DFT results

1. copper (space group Fm-3m, #225): SCAN DOS within ~0.2 eV of EF 0.283 states/eV per atom, mean magnitude of the group velocity on the Fermi surface 11.47 10⁵ m/s
2. diamond cubic elemental tin, ε_biax = +1.2% in the (111) plane: GGA-PBE DOS within ~0.2 eV of EF 0.092 states/eV per atom, energy difference ΔE with respect to the unstrained lattice 1.796 meV atom⁻¹, mean biaxial stress (tension positive) 0.826 GPa
3. Al3Ag (space group I4/mmm, #139): GGA-PBEsol DOS within ~0.2 eV of EF 0.329 states/eV per atom, mean magnitude of the group velocity on the Fermi surface 13.30 10⁵ m/s, ħω_p (directional average) 10.13 eV, ħω_p,ab 10.27 eV, ħω_p,c 9.848 eV, ⟨ρλ⟩ (orientational average) 6.743 10⁻¹⁶ Ω m²
4. B19 IrMo (space group Pmma, #51): LDA+SOC DOS within ~0.2 eV of EF 0.687 states/eV per atom, mean magnitude of the group velocity on the Fermi surface 5.405 10⁵ m/s
5. Pd2CaSi2 (space group I4/mmm, #139), constrained to the CaPd2As2 lattice: GGA-PBE DOS within ~0.2 eV of EF 0.534 states/eV per atom
6. rock-salt scandium monoantimonide (space group Fm-3m, #225): GGA-PBEsol DOS within ~0.2 eV of EF 0.185 states/eV per atom, mean magnitude of the group velocity on the Fermi surface 6.807 10⁵ m/s, ħω_p (directional average) 3.065 eV, ⟨ρλ⟩ (orientational average) 36.70 10⁻¹⁶ Ω m²
7. PdTe2 (space group P-3m1), at 2 GPa: r²SCAN DOS within ~0.2 eV of EF 0.464 states/eV per atom, mean magnitude of the group velocity on the Fermi surface 6.818 10⁵ m/s, ħω_p (directional average) 5.667 eV, ħω_p,ab 5.822 eV, ħω_p,c 5.342 eV, ⟨ρλ⟩ (orientational average) 13.29 10⁻¹⁶ Ω m²; vs experiment: PdTe2 (P-3m1) at ambient pressure: plasma energy = 4.5 eV (in the basal plane, 10 K, infrared reflectivity); PdTe2 (P-3m1): plasma energy = 4.5 eV (roughly, in the basal plane, at a low temperature, from the optical conductivity's spectral weight, on a single crystal)
8. NbTiCN (space group I4_1md, #109): r²SCAN DOS within ~0.2 eV of EF 0.330 states/eV per atom
9. δ-titanium(II) hydride (space group Fm-3m, #225): r²SCAN DOS within ~0.2 eV of EF 0.553 states/eV per atom, mean magnitude of the group velocity on the Fermi surface 1.975 10⁵ m/s, ħω_p (directional average) 2.958 eV, ⟨ρλ⟩ (orientational average) 10.82 10⁻¹⁶ Ω m²
10. NaHgF2 (space group R-3m): optB88-vdW DOS within ~0.2 eV of EF 0.233 states/eV per atom, mean magnitude of the group velocity on the Fermi surface 4.058 10⁵ m/s
11. NbSiAs (space group P4/nmm, #129): r²SCAN DOS within ~0.2 eV of EF 0.203 states/eV per atom, ħω_p (directional average) 2.033 eV, ħω_p,ab 2.111 eV, ħω_p,c 1.865 eV, ⟨ρλ⟩ (orientational average) 56.62 10⁻¹⁶ Ω m², in-plane ρλ product 51.23 10⁻¹⁶ Ω m²
12. MoRuCSi (space group P3m1, #156): GGA-PBE DOS within ~0.2 eV of EF 0.978 states/eV per atom, mean magnitude of the group velocity on the Fermi surface 2.253 10⁵ m/s
13. TaSi2C3 (space group P3m1, #156): GGA-PBEsol DOS within ~0.2 eV of EF 0.397 states/eV per atom, modulus of rigidity (Hill average) 100.6 GPa, VRH Young's modulus 260.9 GPa, single-crystal elastic constant C11 415.1 GPa, single-crystal elastic constant C12 124.2 GPa, single-crystal elastic constant C13 102.4 GPa
14. Al (space group Fm-3m): GGA-PBEsol DOS within ~0.2 eV of EF 0.383 states/eV per atom, mean magnitude of the group velocity on the Fermi surface 14.96 10⁵ m/s, modulus of rigidity (Hill average) 34.89 GPa, VRH Young's modulus 91.76 GPa, single-crystal elastic constant C11 121.9 GPa, single-crystal elastic constant C12 63.07 GPa; vs experiment: shear modulus = 25.5 GPa (293 K, 99.99% purity), Young's modulus = 70 GPa (bulk), C11 = 106.75 GPa (single crystal, 298 K), C12 = 60.7 GPa (fcc, 298 K)
15. ZrTaCN (space group P4/mmm): r²SCAN DOS within ~0.2 eV of EF 0.304 states/eV per atom, mean magnitude of the group velocity on the Fermi surface 9.330 10⁵ m/s, ħω_p (directional average) 7.902 eV, ħω_p,ab 7.678 eV, ħω_p,c 8.333 eV, ⟨ρλ⟩ (orientational average) 7.479 10⁻¹⁶ Ω m²
16. osmium(IV) oxide (space group P4_2/mnm, #136): GGA-PBE (remark: doubtful) DOS within ~0.2 eV of EF 0.491 states/eV per atom
17. NiAs-type scandium monotelluride (space group P6_3/mmc, #194), uniaxial ε_[0001] = +2.4%, ε⊥ = 0: GGA-PBE DOS within ~0.2 eV of EF 0.860 states/eV per atom, mean magnitude of the group velocity on the Fermi surface 3.152 10⁵ m/s, energy difference ΔE with respect to the unstrained lattice 4.650 meV atom⁻¹, uniaxial stress (tension positive) 2.279 GPa
18. bcc elemental sodium: optB88-vdW DOS within ~0.2 eV of EF 0.433 states/eV per atom, mean magnitude of the group velocity on the Fermi surface 11.21 10⁵ m/s
19. Be5Co (space group F-43m): r²SCAN DOS within ~0.2 eV of EF 0.444 states/eV per atom
20. 3R-calcium disilicide: GGA-PBE DOS within ~0.2 eV of EF 0.234 states/eV per atom, mean magnitude of the group velocity on the Fermi surface 4.047 10⁵ m/s, ħω_p (directional average) 2.402 eV, ħω_p,ab 2.111 eV, ħω_p,c 2.898 eV, ⟨ρλ⟩ (orientational average) 39.82 10⁻¹⁶ Ω m²
21. TaZr2SbN4 (space group P-6m2, #187): GGA-PBE DOS within ~0.2 eV of EF 0.389 states/eV per atom
22. ZrCo2Si2 (space group I4/mmm, #139), at p = 15 GPa: DFT-LDA DOS within ~0.2 eV of EF 0.442 states/eV per atom
23. ScTi2N (space group P6_3/mmc, #194): GGA-PBEsol DOS within ~0.2 eV of EF 1.110 states/eV per atom, modulus of rigidity (Hill average) 68.94 GPa, VRH Young's modulus 174.0 GPa, single-crystal elastic constant C11 249.3 GPa, single-crystal elastic constant C12 75.28 GPa, single-crystal elastic constant C13 55.49 GPa
24. TaAl (space group P-3m1): GGA-PBE DOS within ~0.2 eV of EF 0.608 states/eV per atom, mean magnitude of the group velocity on the Fermi surface 4.183 10⁵ m/s